Calculated properties

HSE predicts that CuRhF$_6$ in #163 has a largest spin moment on one atom of 1.093 μB.
HSE gives La$_2$NiO$_4$ in #139 (+5.4% shear strain between [100] and [001]) (remark: not the ground state) a largest spin moment on one atom of 1.716 μB. When unstrained La2NiO4 (phase not stated) is measured, the ordered moment is 1.68 μB (for Ni, neutron diffraction).
r2SCAN+SOC gives La$_2$CrAlO$_6$ in #123 (remark: not the ground state) a largest spin moment on one atom of 2.732 μB and a largest orbital moment on one atom, in size of 0.022 μB.
MS1 predicts that RbFeI$_3$ in #194 (spins parallel) has a largest spin moment on one atom of 3.466 μB.
GGA-PBEsol predicts that honeycomb layered Na$_3$SbCo$_2$O$_6$ (spins parallel) has a largest spin moment on one atom of 2.550 μB. Experimentally, Na3SbCo2O6 (C2/m) has an ordered moment of 1.79 μB (for Co, 1.5 K, neutron powder diffraction).
PBEsol+U predicts that BaMn2F6 in P-31m (spins parallel) has a largest spin moment on one atom of 4.231 μB.
rSCAN predicts that SrBiFeNbO6 in R3 (-2.25% biaxial strain in the (0001) plane, other dimensions held) has a largest spin moment on one atom of 3.634 μB.
TASK predicts that Pb$_2$NiWO$_6$ in #12 has a largest spin moment on one atom of 1.728 μB.
HSE gives EuSrTi$_2$O$_6$ in #121 (at 2 GPa) a largest spin moment on one atom of 6.621 μB.
HSE06+D3(BJ) gives VW$_3$Se$_6$Te$_2$ in #187 a largest spin moment on one atom of 1.263 μB.
HSE gives LaCoAs in I41md (on the lattice of LaPtAs) a largest spin moment on one atom of 1.752 μB.
PBEsol+U predicts that MgMnF6 in Fm-3m (spins up-down-up-down) has a largest spin moment on one atom of 2.873 μB and an energy relative to the parallel start of -2.087 meV per Mn atom.
GGA-PBE gives V$_5$CrAs$_4$ in #83 a largest spin moment on one atom of 2.800 μB.
HISS gives Cu$_3$FeS$_4$ in #121 a largest spin moment on one atom of 3.663 μB.
LDA+U gives VS2 in Pa-3 (spins parallel) a largest spin moment on one atom of 2.283 μB.
r²SCAN gives Ta2VO6 in P42/mnm (+1% biaxial strain in the (001) plane) (remark: not the ground state) a largest spin moment on one atom of 2.452 μB, a median energy of the optical transitions of 4.155 eV, an energy relative to the unstrained cell of 2.434 meV/atom and a mean in-plane stress, positive in tension of 3.576 GPa.